DFT results

compound, symmetry, system, measured, theory, remark, result
CuO, "P42/mmc, #131", -, -, PBE, -, D(E) averaged from about 0.2 eV below to about 0.2 eV above E_F 0.539 states/eV per atom; mean carrier speed at the Fermi energy 3.077 10⁵ m/s
ZrTe2, -, "2D slab, on the lattice of TiTe2", -, revPBE, -, D(E) averaged from about 0.2 eV below to about 0.2 eV above E_F 0.463 states/eV per atom
PbGe3, "P-4m2, #115", on the lattice of SnGe3, -, r2SCAN+rVV10, -, D(E) averaged from about 0.2 eV below to about 0.2 eV above E_F 0.079 states/eV per atom
TiS2, P-3m1, -, -, optB88-vdW, -, D(E) averaged from about 0.2 eV below to about 0.2 eV above E_F 0.126 states/eV per atom
NaTi2CAs, "P4mm, #99", -3.6% uniaxial strain along [100], -, r2SCAN, doubtful, D(E) averaged from about 0.2 eV below to about 0.2 eV above E_F 0.318 states/eV per atom
RuSi2, "Fm-3m, #225", -, -, LDA, -, D(E) averaged from about 0.2 eV below to about 0.2 eV above E_F 0.733 states/eV per atom; mean carrier speed at the Fermi energy 5.723 10⁵ m/s
Ba2TiTaO6, "P4/mmm, #123", on the lattice of Pb2TiTaO6, -, PBE, -, D(E) averaged from about 0.2 eV below to about 0.2 eV above E_F 0.215 states/eV per atom
hexagonal MnNiGe, P63/mmc, -, -, r2SCAN, -, D(E) averaged from about 0.2 eV below to about 0.2 eV above E_F 0.562 states/eV per atom; spin polarisation near the Fermi level -45.68 %; maximum local spin moment 3.606 Bohr magnetons
Hf2CrN3, "P-3m1, #164", +3% biaxial strain in the (0001) plane, -, PBE, -, D(E) averaged from about 0.2 eV below to about 0.2 eV above E_F 0.363 states/eV per atom; maximum local spin moment 1.785 Bohr magnetons; E_strained − E_unstrained 27.57 meV atom⁻¹; avg. in-plane stress (+ = tension) 13.17 GPa
alpha-Ta, -, -, "shear modulus 69.2 GPa (bcc), Young's modulus 186 GPa (bulk), C11 267 GPa (bcc), C12 154.46 GPa (cubic, single crystal, 298 K)", LDA, -, D(E) averaged from about 0.2 eV below to about 0.2 eV above E_F 1.289 states/eV per atom; mean carrier speed at the Fermi energy 6.310 10⁵ m/s; G_H 64.95 GPa; modulus of elasticity (Hill average) 177.2 GPa; C11 299.9 GPa; C12 175.9 GPa
FeNi, "Pmmn, #59", -, "FeNi (alloy, Fm-3m): ordered moment 2.6 μB (for Fe, neutron diffuse scattering)", PBEsol, -, "D(E) averaged from about 0.2 eV below to about 0.2 eV above E_F 0.887 states/eV per atom; spin polarisation near the Fermi level -50.57 %; maximum local spin moment 2.481 Bohr magnetons; intraband plasma frequency ω_p (isotropic average) 5.650 eV; bulk resistivity × MFP, directional mean 7.578 10⁻¹⁶ Ω m²"
VNbO4, "I-4m2, #119", -, -, PBEsol, -, D(E) averaged from about 0.2 eV below to about 0.2 eV above E_F 0.571 states/eV per atom
ordered CdSe0.5Te0.5, "Amm2, #38", -, -, PBE, -, D(E) averaged from about 0.2 eV below to about 0.2 eV above E_F 0.171 states/eV per atom; mean carrier speed at the Fermi energy 3.818 10⁵ m/s
NiSb, "F-43m, #216", -, -, LDA, -, D(E) averaged from about 0.2 eV below to about 0.2 eV above E_F 0.802 states/eV per atom; mean carrier speed at the Fermi energy 6.984 10⁵ m/s; energy per atom referenced to the P63/mmc structure 561.7 meV atom⁻¹
face-centered cubic Pd, -, -, "shear modulus 43.44 GPa (fcc (A1)), Young's modulus 112 GPa (fcc, 298 K), C11 227 GPa (fcc, 300 K), C12 176.1 GPa (0 K, low-temperature limit)", PBE, -, D(E) averaged from about 0.2 eV below to about 0.2 eV above E_F 2.231 states/eV per atom; mean carrier speed at the Fermi energy 2.781 10⁵ m/s; G_H 43.60 GPa; modulus of elasticity (Hill average) 120.4 GPa; C11 201.6 GPa; C12 152.2 GPa
LaTi2BiO6, R32, -, -, WC, -, D(E) averaged from about 0.2 eV below to about 0.2 eV above E_F 0.410 states/eV per atom
Ga2NAs, "R3m, #160", -0.75% uniaxial strain along [1-100], -, PBEsol, -, D(E) averaged from about 0.2 eV below to about 0.2 eV above E_F 0.135 states/eV per atom
simple cubic Ge, "Pm-3m, #221", -, "Ge (Fd-3m): shear modulus 54.6 GPa, Young's modulus 131.6 GPa (isotropic aggregate from single-crystal elastic data)", PBEsol, -, D(E) averaged from about 0.2 eV below to about 0.2 eV above E_F 0.460 states/eV per atom; mean carrier speed at the Fermi energy 14.43 10⁵ m/s; G_H 25.52 GPa; modulus of elasticity (Hill average) 69.09 GPa; C11 169.3 GPa; C12 33.35 GPa
FeRhNi2, Fm-3m, -, -, PBE, "doubtful: a missing or small moment may come from starting with too little spin, or none", D(E) averaged from about 0.2 eV below to about 0.2 eV above E_F 1.813 states/eV per atom; mean carrier speed at the Fermi energy 2.378 10⁵ m/s
Ti4GaAlC2, "P-6m2, #187", -, -, revPBE, -, D(E) averaged from about 0.2 eV below to about 0.2 eV above E_F 0.339 states/eV per atom
Al2PSb, P4/mmm, -, -, optB88-vdW, -, D(E) averaged from about 0.2 eV below to about 0.2 eV above E_F 0.558 states/eV per atom
Sr2Ti2Sb2OF2, "I4/mmm, #139", +1% biaxial strain in the (001) plane, -, RPBE, -, D(E) averaged from about 0.2 eV below to about 0.2 eV above E_F 0.423 states/eV per atom; E_strained − E_unstrained 1.738 meV atom⁻¹; avg. in-plane stress (+ = tension) 1.350 GPa
TaMoW2, "P2/m, #10", -, -, PBEsol, -, D(E) averaged from about 0.2 eV below to about 0.2 eV above E_F 0.374 states/eV per atom; mean carrier speed at the Fermi energy 7.777 10⁵ m/s
TiReTe4, "P-6m2, #187", at 0.5 GPa, -, rVV10, -, D(E) averaged from about 0.2 eV below to about 0.2 eV above E_F 0.714 states/eV per atom; spin polarisation near the Fermi level 4.80 %; maximum local spin moment 0.198 Bohr magnetons